Calculated properties

monoclinic SnTiMoS6 (Cm) by rev-vdW-DF2 -> a 12.96 Å, b lattice parameter 3.412 Å, unit-cell edge length c 8.304 Å, mass per unit volume 4.249 g/cm3, mean nearest-neighbor separation 2.443 Å, lattice angle β of the conventional cell 104.4 °
tetragonal InPS4 (I-4), under an applied pressure of 2 GPa by DFT (PBE) -> calculated smallest direct gap 2.441 eV [lab value: InPS4 (I-4) at ambient pressure: band gap 3.44 eV]
LaYNb2O8 (I-4) by SevenNet-l3i5+D3(BJ) (machine-learned potential) -> formation energy from the elements -3.12 eV/atom
tetragonal BaNi2B2O6 (I4/mcm) by PBE+U -> magnetic moment 0.00 μB/atom
rhombohedral InFeO3 (R3c), AFM, alternating (0001) planes by DFT (PBE) -> magnetic moment 0.00 μB/atom
LuYAl2O6 (P-3m1) by HSE06@PBE -> calculated smallest direct gap 5.687 eV
Sr2InVS6 (Pmm2) by DFT (PBEsol) -> a 4.385 Å, b lattice parameter 8.344 Å, unit-cell edge length c 6.522 Å, mass per unit volume 3.711 g/cm3, mean nearest-neighbor separation 2.440 Å
monoclinic LiFeBiNbO6 (Pm), at the lattice parameters of LiScBiNbO6 by WC -> near-Fermi-level density of states (DOS, window half-width ≈ 0.2 eV) 0.115 states/eV per atom, degree of spin polarisation around E_F -38.71 %, highest spin moment of any atom 3.945 μB
paraelectric lithium niobate by HSE06 hybrid DFT -> calculated E_gap 3.96 eV [lab value: LiNbO3 (R3c): optical gap 3.85 eV (single crystal, congruent composition, absorption edge at 322 nm)]
monoclinic SnSi3CGe3 (Cm), (001)-plane biaxial strain: -1.5% by GFN1-xTB (tight binding) -> total energy per atom referenced to zero strain 3.622 meV atom⁻¹, mean in-plane stress σ_∥ (positive = tensile) -1.951 GPa
trigonal ordered ZnS0.5Se0.5 (P3m1), [11-20] axis strained uniaxially by +1.5% by DFT (PBE) -> average volume per atom 21.9 Å³ per atom
trigonal Li2AgHF2 (P-3m1), (0001)-plane biaxial strain: -0.75% by DFT (PBEsol) -> average volume per atom 9.9 Å³ per atom
HfW3Mo2N6 (P-3m1), -1% biaxial strain in the (0001) plane by DFT (PBEsol) -> perpendicular strain ε_⊥ along the (0001) normal 0.593 %
orthorhombic W2VN3 (Immm) by rSCAN (remark: not the ground state) -> magnetic moment 0.35 μB/atom
trigonal ordered W0.5Mo0.5Al5 (P312), (0001) in-plane biaxial strain of +2%, no out-of-plane cell relaxation by EAM (force field) -> total energy per atom referenced to zero strain 5.906 meV atom⁻¹, mean in-plane stress σ_∥ (positive = tensile) 2.486 GPa
tetragonal barium aluminum niobate (P4/mmm) by PW91 (remark: doubtful: the gap is so narrow that the bands may be inverted) -> m_h* (harmonic average over directions) 1.354 m₀